CaCd2(10-10) (space group No. 194), 15.4 Å film
functional: DFT-r2SCAN
⟨dNN⟩: 3.079 Å
z_max − z_min of the slab's atomic positions: 14.25 Å
smallest interatomic separation: 2.911 Å

Ca2Zn3Ga4Sn (space group No. 115), neutral C_i, 30-atom cell
functional: BLYP
DOS within ~0.4 eV of EF: 0.286 states/eV per atom

Ti2VPt (space group No. 40)
functional: DFT-HSE06
atomic volume: 15 Å^3/atom

MnPd4Ni4 (space group I4/mmm)
functional: MACE-MPA-0 (machine-learned potential)
elastic stiffness constant C44: 101.5 GPa
frequency of the highest optical mode at Γ in the computed cell: 234.4 1/cm
VRH Poisson's ratio: 0.319
polycrystalline longitudinal elastic wave velocity vl: 5.086 km s⁻¹
vt (polycrystal): 2.624 km s⁻¹
Debye temperature (elastic): 369.1 K

Ba3MoO6 (space group No. 14)
functional: r2SCAN+rVV10
calculated largest eigenvalue gap in the neighborhood of the Fermi level: 2.603 eV
calculated HOMO-LUMO gap: 2.603 eV

CaPtPdGa2 (space group I-4m2), Sn substituting for Ga, 1 in 10
functional: r2SCAN+SOC
DOS within ~0.4 eV of EF: 0.455 states/eV per atom

Sr2SI2 (space group No. 12)
functional: r2SCAN+D3(BJ)
directionally averaged hole effective mass (harmonic mean): 0.709 m_0

Ag2Cu7Al3 (space group Imm2), (010) surface, 5.5 Å film
functional: DFT-r2SCAN
vacuum work function: 4.4 eV

Sc4Co2Au, (0001) film, about 14 Å thick (on the ordered crystal's own axes), with Y for the outermost Sc
functional: DFT-PBEsol
⟨dNN⟩: 2.684 Å
thickness between the outermost atoms: 13.09 Å
dNN between a substituted site and the rest of the film: 2.894 Å

ScGaN2 (space group No. 12)
functional: HSE12s
calculated band gap: 2.6 eV

Sc2NiGa, (110) slab, about 9 Å thick (on the ordered crystal's own axes), with Pd for the outermost Ni
functional: DFT-PBEsol
vacuum work function: 3.8 eV

WCr4 (space group I4/m), (110) surface, 4.6 Å film
functional: DFT-r2SCAN
E_surf: 3.8 J/m2

Cs2BaCdHgS4 (space group No. 8)
functional: DFT-HSE06
calculated band gap: 2.3 eV

Ba2AgZn7 (space group No. 115)
functional: DFT-PBEsol
DOS within ~0.4 eV of EF: 0.619 states/eV per atom

CaPd2Sn (space group No. 59), neutral V_Pd, 32-atom cell
functional: DFT-HSE06
DOS within ~0.4 eV of EF: 0.346 states/eV per atom

Y2Se3 (yttrium sesquiselenide) (space group No. 167), (10-11) surface plane, 11.7 Å film
functional: WC
ionization energy: 5.5 eV

B2AsP (space group P-4m2), neutral As vacancy, 32-atom cell
functional: r2SCAN+rVV10
total spin moment ms of the cell: 1 Bohr magnetons
highest spin magnetic moment among all atomic sites: 0.108 Bohr magnetons

PdAu3In2(100) (space group No. 12), 12.0 Å film
functional: PET-OMat-S (machine-learned potential)
E_surf: 0.8 J/m2

MgY3N (space group No. 221), neutral O_i, 40-atom cell
functional: DFT-r2SCAN
displacement d_max of the most displaced host atom: 0.082 Å

GaBNP, Zn_Ga in a sheet, 1 in 8
functional: DFT-PBEsol
remark: doubtful
vacuum work function: 5.6 eV

Rh3Ga(111) (space group No. 221), 10.9 Å film
functional: DFT (LDA)
vacuum work function: 5.2 eV

SnSi4C2Ge3(100) (space group No. 44), 3.5 Å film
functional: DFT-HSE06
calculated minimum vertical band gap: 1.939 eV

orthorhombic AIS(100), 3.5 Å film
functional: HSEsol
calculated minimum vertical band gap: 3.135 eV
experiment: bulk AgInS2 (Pna21): band gap = 2.01 eV (10 K, photoluminescence)

V5Ga3 (space group No. 119), neutral H_i, 32-atom cell
functional: WC
DOS within ~0.4 eV of EF: 0.761 states/eV per atom